Calculated properties

formula  space group  system  functional  remark  result  experimental value
Ca3LaAu4  Im-3m  -  r²SCAN  -  unit-cell parameter a 7.295 Å  -
Ga7N3P4  Cm  substitutional Pb impurity at the Ga site (site 4 of 7), 1 in 21  r²SCAN  -  unit-cell parameter a 6.250 Å; cell length b 3.608 Å; lattice constant c 20.83 Å; ⟨d_NN⟩ at the dopant site 2.193 Å; relative change in volume per atom 2.571 %  -
Ba2AgAu4Sb3  C222  Pt substituting for Au (site 3 of 3), 1 in 12  r²SCAN  -  unit-cell parameter a 6.839 Å; cell length b 6.820 Å; lattice constant c 11.07 Å; average distance from the impurity site to the 5 nearest atoms 2.686 Å; relative change in volume per atom -0.834 %  -
ReSeTe  -  substitutional S impurity at the Se site (site 1 of 2) in a sheet, 1 in 12  r²SCAN  -  unit-cell parameter a 6.839 Å; cell length b 7.040 Å; separation of the outermost nuclei along the surface normal 3.787 Å; average distance from the impurity site to the 3 nearest atoms 2.348 Å; relative change in area per atom -0.192 %  -
B2 RuAl  -  substitutional Nb impurity at the Al site, 1 in 16  r²SCAN  -  unit-cell parameter a 2.995 Å; average distance from the impurity site to the 8 nearest atoms 2.623 Å; relative change in volume per atom 1.260 %  -
Rb2PdO2  Immm  substitutional S impurity at the O site, 1 in 14  HSE06  -  unit-cell parameter a 3.209 Å; cell length b 6.345 Å; lattice constant c 9.173 Å; average distance from the impurity site to the 2 nearest atoms 2.275 Å; relative change in volume per atom 3.778 %  -
CuAu-I-type PtMn  -  -  PBEsol  not the ground state  unit-cell parameter a 2.865 Å; lattice constant c 3.510 Å  a = 2.827 Å (β1, primitive tetragonal, 50 at.% Pt, c/a = 1.298, X-ray diffraction)
Au2In6Sn  P-3m1  -  r²SCAN  -  unit-cell parameter a 4.674 Å; lattice constant c 12.24 Å; density ρ 8.612 g/cm^3; mean NN distance 2.861 Å; shortest interatomic distance 2.830 Å  -
In5AlAs3Sb3  P3m1  -  r²SCAN  -  unit-cell parameter a 4.438 Å; lattice constant c 21.72 Å  -
BaSr5O6  C2/m  H substituting for O (site 1 of 2), 1 in 18  r²SCAN  -  unit-cell parameter a 6.416 Å; cell length b 11.12 Å; lattice constant c 6.408 Å; average distance from the impurity site to the 6 nearest atoms 2.721 Å; relative change in volume per atom 0.256 %  -
SrZnGa2Sn  Imm2  -  r²SCAN  -  unit-cell parameter a 4.481 Å; cell length b 4.581 Å; lattice constant c 11.06 Å; density ρ 6.013 g/cm^3; mean NN distance 2.751 Å; shortest interatomic distance 2.465 Å  -
Pt2S3Se  P3m1  -  r2SCAN+D3(BJ)  -  unit-cell parameter a 3.593 Å; lattice constant c 20.55 Å  -
CaS2O6  -  free-standing 2D crystal  r²SCAN  -  unit-cell parameter a 5.655 Å; separation of the outermost nuclei along the surface normal 2.850 Å  -
HfAgCu  P4/mmm  -  PBEsol  -  unit-cell parameter a 3.352 Å; lattice constant c 8.704 Å; density ρ 11.88 g/cm^3; mean NN distance 2.747 Å; average distance between Ag and its 10 nearest neighbours 2.826 Å  -
MgVO3  Cmcm  W substituting for V, 1 in 8  HSE06  -  unit-cell parameter a 5.270 Å; cell length b 10.13 Å; lattice constant c 5.229 Å; ⟨d_NN⟩ at the dopant site 1.732 Å; relative change in volume per atom 1.020 %  -
Ag3NbS2Se2  Cmm2  substitutional Sn impurity at the Nb site, 1 in 4  r²SCAN  -  unit-cell parameter a 8.533 Å; cell length b 8.922 Å; lattice constant c 6.173 Å; average distance from the impurity site to the 4 nearest atoms 2.478 Å; relative change in volume per atom 2.846 %  -
RbSrSb  P4/nmm  -  HSE06  -  unit-cell parameter a 5.677 Å; lattice constant c 8.576 Å  -
akimotoite (MgSiO3)  -  substitutional Pb impurity at the Si site, 1 in 8  r²SCAN  -  unit-cell parameter a 4.832 Å; lattice constant c 13.63 Å; average distance from the impurity site to the 6 nearest atoms 2.111 Å; relative change in volume per atom 4.884 %  -
Mg2Zr2Ti  I4/mmm  -  r²SCAN  -  unit-cell parameter a 3.044 Å; lattice constant c 23.47 Å; density ρ 4.259 g/cm^3; mean NN distance 3.021 Å; shortest interatomic distance 3.006 Å  -
LaRuFeP2  I-4m2  -  r²SCAN  -  unit-cell parameter a 3.913 Å; lattice constant c 11.03 Å  -
MgPd2Zn  I4/mmm  -  r²SCAN  -  unit-cell parameter a 4.158 Å; lattice constant c 6.790 Å  -
HfSbSe4  C2/m  -  r2SCAN+D3(BJ)  -  unit-cell parameter a 14.08 Å; cell length b 3.773 Å; lattice constant c 6.755 Å  -
InGaZnO4  Cmcm  substitutional H impurity at the O site (3-fold site), 4.17% H  r²SCAN  -  unit-cell parameter a 5.799 Å; cell length b 9.054 Å; lattice constant c 6.410 Å; average distance from the impurity site to the 3 nearest atoms 2.050 Å; relative change in volume per atom 0.935 %  -
SiC2N4  Pn-3m  substitutional Ge impurity at the C site, 1 in 16  r²SCAN  -  unit-cell parameter a 6.581 Å; average distance from the impurity site to the 2 nearest atoms 1.622 Å; relative change in volume per atom -2.947 %  -
NbPt12Al3  P4/mmm  -  r²SCAN  -  unit-cell parameter a 3.918 Å; lattice constant c 15.61 Å  -
Cd3SSeTe  P63mc  -  r²SCAN  -  unit-cell parameter a 4.378 Å; lattice constant c 21.45 Å  -
B5N3PAs  Imm2  Se substituting for P, 1 in 5  r²SCAN  -  unit-cell parameter a 2.868 Å; cell length b 2.873 Å; lattice constant c 20.36 Å; average distance from the impurity site to the 4 nearest atoms 1.964 Å; relative change in volume per atom 0.776 %  -
Ge3Si5C6  P1  substitutional S impurity at the C site (site 6 of 6), 1 in 12  r²SCAN  -  unit-cell parameter a 3.231 Å; cell length b 5.698 Å; lattice constant c 10.27 Å; average distance from the impurity site to the 4 nearest atoms 2.321 Å; relative change in volume per atom 4.357 %  -
SnSSe  F-43m  -  HSE06  -  unit-cell parameter a 10.68 Å; density ρ 5.009 g/cm^3; mean NN distance 2.618 Å; shortest interatomic distance 2.575 Å  -
CrPt2Al4  C2/m  -  PBEsol  -  unit-cell parameter a 7.338 Å; cell length b 4.238 Å; lattice constant c 7.233 Å  -
RbSbS2  P-1  substitutional Pb impurity at the Sb site (site 2 of 2), 12.5% Pb  r²SCAN  -  unit-cell parameter a 6.599 Å; cell length b 6.600 Å; lattice constant c 12.16 Å; average distance from the impurity site to the 4 nearest atoms 2.820 Å; relative change in volume per atom 0.747 %  -
NaBaBO3  C2/m  -  HSE06  -  unit-cell parameter a 9.558 Å; cell length b 5.556 Å; lattice constant c 6.209 Å  a = 9.561, b = 5.561, c = 6.173 Å (diffraction, on the paper's own axes)